Computed values

* NiAl5 (P2/m), (001) facet, 6.6 Å film: PET-OMat-S (machine-learned potential) surface energy γ 0.82 J/m²
* Ta3NbS8, Se substituting for S (next to 1 Nb and 2 Ta) in a sheet, 1 in 24: DFT (PBE) work function 5.91 eV
* ZrMoS4 (Pmmn): PET-OMat-S (machine-learned potential) (remark: doubtful: it includes the strain energy of another functional's geometry) enthalpy of formation -1.01 eV atom⁻¹
* InGaSeTe (P3m1), atomically thin sheet, 3 layers: HSE06@PBE (remark: doubtful) conduction band minimum below the vacuum level 4.23 eV
* SnBiSbTe4 (R3m), atomically thin sheet, 1 layer: HSE03 calculated E_g 0.84 eV
* wurtzite InAs (P63mc), (10-10) facet, 11.2 Å film: DFT (PBEsol) conduction band minimum below the vacuum level 4.31 eV [expt.: InAs (F-43m): electron affinity 4.9 eV]
* GaAl2N3 (Cmc21), neutral Ga-on-N antisite (next to 1 Al and 3 Ga), 24-atom cell: DFT (PBEsol) (remark: doubtful: the moment doesn't fit the electron count, so bands are partly filled on this k-mesh) cell spin magnetic moment 0.917 Bohr magnetons, largest atomic spin magnetic moment 0.241 Bohr magnetons
* cadmoselite (CdSe), neutral vacancy on the Cd sublattice, 36-atom cell: DFT (PBEsol) (remark: doubtful) cell spin magnetic moment 0.491 Bohr magnetons, largest atomic spin magnetic moment 0.055 Bohr magnetons
* In5GaTe3Se3 (Cm), atomically thin sheet, 1 layer: PBE+D3(BJ) valence band maximum below the vacuum level 5.60 eV
* Cs2PdI6 (I4/mmm), (100) surface, 8.9 Å film: DFT (PBEsol) calculated direct band gap 0.723 eV
* Sn3GeO8 (I-42m): DFT (PBEsol) m_h* (harmonic average over directions) 6.379 m0
* SnSb2Te4 (R-3m), sheet, 2 layers: HSEsol calculated E_g 0.52 eV
* CaMg3 (Fm-3m): DFT (PBE) density of states within about 0.4 eV of the Fermi energy 0.469 states/eV per atom
* LaAuGe (P63mc), substitutional Al impurity at the Ge site, 25% Al: LDA (VWN) density of states within about 0.4 eV of the Fermi energy 0.567 states/eV per atom
* ScInGa2O6 (R3), Sn substituting for In, 1 in 4: vdW-DF2 (remark: doubtful: it includes the strain energy of another functional's geometry) substitutional energy 1.22 eV
* thortveitite-type Lu2Si2O7: DFT (PBEsol) atomic volume 12.6 Å³ per atom [expt.: volume 12.51 Å³/atom (293 K, diffraction)]
* InGaNAs (R3m), neutral Ga self-interstitial, under -1% of biaxial strain in the (0001) plane (on the ordered crystal's own axes), 28-atom cell, from the pure elements: PET-MAD-S 1.6 (machine-learned potential) defect formation enthalpy ΔH_f 3.03 eV
* rock-salt TiC, substitutional N impurity at the C site, 1 in 16: rSCAN density of states within about 0.4 eV of the Fermi energy 0.151 states/eV per atom
* ordered Ga0.6Al0.4P (R3m), (11-20) facet, 3.9 Å film: DFT (PBE) conduction band minimum below the vacuum level 3.73 eV
* orthorhombic CsAgCl2, (001) facet, 8.7 Å film: HSE06@PBE conduction band minimum below the vacuum level 2.45 eV
* GaAlN2 (P3m1), neutral Al vacancy, 36-atom cell: PW91 cell spin magnetic moment 3 Bohr magnetons, largest atomic spin magnetic moment 0.241 Bohr magnetons
* CsPbICl2 (P4/mmm): PET-OMAD-S (machine-learned potential) Debye temperature Θ_D from the average sound velocity 118.6 K
* α-GeSe (Pnma), atomically thin sheet, 1 layer: HSE06@PBE conduction band minimum below the vacuum level 3.14 eV [expt.: GeSe (Pnma): electron affinity 4.27 eV (ionisation energy less the band gap)]
* Ga4AlPAs4 (Imm2): DFT (r2SCAN) atomic volume 22.3 Å³ per atom